With MACE-MPA-0 (machine-learned potential), we obtain for monoclinic Pd3RhNi [No. 8] a volume of 14.4 Å³ per atom.
With r2SCAN+D3(BJ), we obtain for NbW3SSe7 [Cm] a volume of 20.5 Å³ per atom.
Calculations on MgScTi4Ni6 [I4/mmm] (-2.4% uniaxial strain along [110]) with GGA-PBEsol yield a volume of 13.6 Å³ per atom.
Calculations on Cu [Fm-3m] with PET-OMat-S (machine-learned potential) yield a volume of 11.8 Å³ per atom. In experiments on it, the volume is 11.81 Å³/atom (diffraction).
With spline MEAM (force field), we obtain for cubic elemental silicon [No. 206] a volume of 17.0 Å³ per atom. When it is measured, the volume is 18.26 Å³/atom (diffraction).
Calculations on hexagonal HfMoN2 [No. 187] (at 12 GPa) with r2SCAN meta-GGA yield a volume of 10.6 Å³ per atom.
With r2SCAN meta-GGA, we obtain for trigonal Co2Cu7 [No. 162] a volume of 11.3 Å³ per atom.
Calculations on orthorhombic Fe2Mn3Pt2Ni [No. 25] with r2SCAN meta-GGA yield a volume of 13.6 Å³ per atom.
Calculations on AgCuBi [I4/mmm] (+1.2% uniaxial strain along [100]) with PET-MAD-S 1.6 (machine-learned potential) yield a volume of 20.2 Å³ per atom.
Calculations on trigonal SrPb2Te3 [No. 164] with HSE06 hybrid DFT yield a volume of 35.8 Å³ per atom.
With SevenNet-0 (machine-learned potential), we obtain for Mg2HfPO6 [R3] a volume of 11.8 Å³ per atom.
Calculations on 87R-SiC [R3m] (+1.5% uniaxial strain along [1-100]) with Tersoff (force field) yield a volume of 10.5 Å³ per atom. Experiment gives unstrained SiC (R3m) a volume of 10.34 Å³/atom (diffraction).
With r2SCAN meta-GGA, we obtain for orthorhombic Co6PtNi [No. 25] a volume of 11.4 Å³ per atom.
Calculations on tetragonal Ag2NiAu [No. 123] with EAM (force field) yield a volume of 15.7 Å³ per atom.
Calculations on CdAg3 [P63/mmc] (-0.75% biaxial strain in the (0001) plane) with r2SCAN meta-GGA yield a volume of 17.9 Å³ per atom.
With PET-OMat-S (machine-learned potential), we obtain for trigonal Al4NP2Sb [No. 156] a volume of 19.9 Å³ per atom.